IrCaO₃ (Cmcm), (001) biaxial strain, ε = +0.5% by PBE -> lattice parameter a 3.225 Å, lattice parameter b 9.901 Å, c-axis length 7.335 Å, density 7.948 g/cm³, average distance from each atom to its closest neighbor 2.089 Å, smallest first-neighbour distance of calcium 2.331 Å; vs lab value: IrCaO3 (Cmcm): a = 3.143, b = 9.857, c = 7.292 Å (on the paper's own axes)
HfO₂ (P4₂/nmc) by rVV10 -> computed lowest direct band-gap energy E_dir 4.615 eV; vs lab value: HfO2 (monoclinic, P21/c): smallest direct gap 5.61 eV (powder, 300 K, diffuse reflectance)
SnCuO₂, freestanding sheet, -1% uniaxial strain along the shortest lattice vector by PBE+D3(BJ)+U -> computed energy band gap 0.00 eV
Pb3ZnSe4 (P3m1) by PET-OMAD-S (machine-learned potential) (remark: without LO-TO splitting) -> highest Γ-point phonon frequency 200 cm^-1
fluorite-type SnO2 (Fm-3m) by PBEsol -> E_f -1.48 eV/atom; vs lab value: SnO2 (rutile, P42/mnm): formation enthalpy -138.8 kcal/mol
NbMoO5 (Amm2), -1% biaxial strain in the (010) plane by PET-OMat-S (machine-learned potential) -> energy relative to the unstrained structure 3.435 meV atom⁻¹, mean biaxial stress (tension positive) -3.931 GPa
Bi₃SbSe₂Te₄, freestanding sheet, -0.75% in-plane biaxial strain by RPBE (remark: doubtful) -> ionization potential (IP) 5.55 eV
Ba₂SbVO₆ (Pm) by PBEsol -> density of states at the Fermi energy 0.195 states/eV per atom, spin polarization near the Fermi level 73.81 %
rock-salt HfN (Fm3̄m) by rSCAN -> E_f -2.01 eV/atom; vs lab value: formation enthalpy -374 kJ/mol, or -1.938 eV/atom (298 K)
Ge₆SiO₈ (P6₃mc) by PBEsol -> E_f -1.54 eV/atom
ordered KTa₀.₅Nb₀.₅O₃ (R3m), pressure: 4 GPa by r²SCAN (remark: doubtful) -> hole effective mass mh* harmonically averaged over directions 1.455 m_0
IrMo₂ (Fm3̄m) by PBEsol -> density 12.03 g/cm³, average distance from each atom to its closest neighbor 2.583 Å, lattice parameter a 5.964 Å, average distance from the Ir site to its 8 nearest neighbors 2.583 Å